Task: estimate the optB86b-vdW result for Ge2Sn (space group P-3m1).
Answer: density of states within about 0.2 eV of the Fermi energy 0.095 states/eV per atom

Task: estimate the MACE-MPA-0 (machine-learned potential) result for rutile-type nickel difluoride ((001) biaxial strain, ε = +1.6%).
Answer: mean atomic volume 11.6 Å³/atom
Measurements on unstrained NiF2 (P42/mnm) find a volume of 11.11 Å³/atom (diffraction).

Task: estimate the PBE result for antifluorite disodium oxide.
Answer: frequency of the lowest Γ-point optical mode (negative values denote imaginary frequencies) 232.7 cm⁻¹, ε∞ (isotropic average) 3.257, static refractive index n(0) averaged over directions 1.805 and ne − no 0.000

Q: What does PET-OMat-S+D3(BJ) (machine-learned potential) give for Na2Sb4O11 (space group R-3c) ((10-10) biaxial strain, ε = -1%)?
A: The mean atomic volume is 11.9 Å³/atom.

Q: What does r2SCAN give for cubic strontium molybdenum trioxide (space group Pm-3m)?
A: The mean atomic volume is 12.6 Å³/atom.

Q: What does MACE-MPA-0 (machine-learned potential) give for RuNb2WC4 (space group Pmm2)?
A: The E_form is 0.01 eV atom⁻¹.

Q: What does PBE+D3(BJ) give for 1T-HfS2 (space group P-3m1) (+1% uniaxial strain along [1-100])?
A: The frequency of the lowest Γ-point optical mode (negative values denote imaginary frequencies) is 150.1 cm⁻¹, the ε∞ (isotropic average) is 8.917 and the static refractive index n(0) averaged over directions is 2.986.
Measurements on unstrained HfS2 (CdI2 type, P-3m1) find an electronic permittivity of 6.2 (in the basal plane, 298 K, infrared reflectance). Measurements on unstrained HfS2 (P-3m1) find a refractive index of 2.49.

Q: What does PET-MAD-S 1.6 (machine-learned potential) give for a freestanding sheet of YZrCl2 (biaxial strain ε∥ = +3.6%)?
A: The frequency of the lowest Γ-point optical mode (negative values denote imaginary frequencies) is 70.62 cm⁻¹.

Q: What does PBE give for PbSnZr2O6 (space group P4/mmm) (remark: doubtful)?
A: The directionally averaged hole effective mass (harmonic mean) is 0.458 m_0.

Q: What does SevenNet-l3i5 (machine-learned potential) give for InGaAl2O6 (space group R3)?
A: The Voigt–Reuss–Hill shear modulus is 91.45 GPa, the Hill Young's modulus EH is 237.0 GPa, the second-order elastic constant C11 is 355.8 GPa, the second-order elastic constant C12 is 149.6 GPa, the second-order elastic constant C13 is 106.2 GPa and the second-order elastic constant C33 is 316.6 GPa.

Q: What does PET-MAD-S 1.6 (machine-learned potential) give for tellurium-I (ε_biax = +1% in the (0001) plane, all other strains zero) (remark: without LO-TO splitting)?
A: The top zone-centre optical mode is 139 cm⁻¹.
When unstrained Te (crystalline tellurium, P3121) is measured, the highest zone-centre phonon is 142 cm⁻¹ (Raman scattering).

Task: estimate the MACE-MPA-0+D3(BJ) (machine-learned potential) result for NaTaSO2 (space group P4/mmm).
Answer: second-order elastic constant C44 46.71 GPa, ν_VRH 0.264, longitudinal sound speed in the polycrystalline material 6.576 km s⁻¹, shear sound speed (polycrystalline) 3.726 km s⁻¹ and Debye temperature derived from elastic moduli 495.1 K

Q: What does LAK give for SnSiO4 (space group P-42_1m) (in the SnGeO4 lattice)?
A: The directionally averaged hole effective mass (harmonic mean) is 1.739 m_0.

Task: estimate the MACE-MPA-0 (machine-learned potential) result for GaAl (space group Aem2).
Answer: E_form 0.07 eV atom⁻¹

Q: What does PET-MAD-S 1.6 (machine-learned potential) give for Ag2InScO4 (space group P-3m1) ((0001) biaxial strain, ε = +1%)?
A: The mean atomic volume is 14.5 Å³/atom.

Q: What does PBEsol give for a sheet of MoReSe4 (-1% biaxial strain in its plane)?
A: The density of states within about 0.2 eV of the Fermi energy is 0.397 states/eV per atom, the E(ε) − E(0) is 2.355 meV per atom and the avg. in-plane σ2D (tension > 0) is -1.257 N/m.

Q: What does PBE give for α-trizinc diphosphide (space group P4_2/nmc) (uniaxial strain ε = -0.8% along [100]) (remark: doubtful: the gap is so narrow that the bands may be inverted)?
A: The directionally averaged hole effective mass (harmonic mean) is 0.198 m_0.

Q: What does r2SCAN give for Mg2SnZnO4 (space group I4mm) (at p = 6 GPa) (remark: doubtful)?
A: The directionally averaged hole effective mass (harmonic mean) is 1.481 m_0.

Task: estimate the PBEsol result for CoNiGe2Si2 (space group R-3m) ([1-100]–[0001] shear strain: +3.38%).
Answer: average nearest-neighbor distance 2.342 angstrom, minimum first-shell distance around Ge 2.329 angstrom and distance from germanium to the furthest atom in its first coordination sphere 2.408 angstrom

Q: What does GFN1-xTB (tight binding) give for SnSi2Ge3 (space group I-4m2)?
A: The mean atomic volume is 24.5 Å³/atom.

Task: estimate the PET-MAD-S 1.6 (machine-learned potential) result for rock-salt caesium chloride (space group Fm-3m).
Answer: mean atomic volume 42.6 Å³/atom
Experimentally, it has a volume of 43.24 Å³/atom (diffraction).

Task: estimate the PBEsol result for InLi3O2 (space group R-3m) (at p = 7.5 GPa).
Answer: frequency of the lowest Γ-point optical mode (negative values denote imaginary frequencies) -205.1 cm⁻¹

Q: What does PBE give for Na8Al3InPb4 (space group P-6m2)?
A: The mean atomic volume is 29.6 Å³/atom.

Q: What does PET-OMAD-S (machine-learned potential) give for alpha-cristobalite SiO2 (space group P41212) (+1% biaxial strain in the (110) plane)?
A: The mean atomic volume is 15.2 Å³/atom.
Measurements on unstrained SiO2 (P41212) find a volume of 14.40 Å³/atom (338 K, diffraction).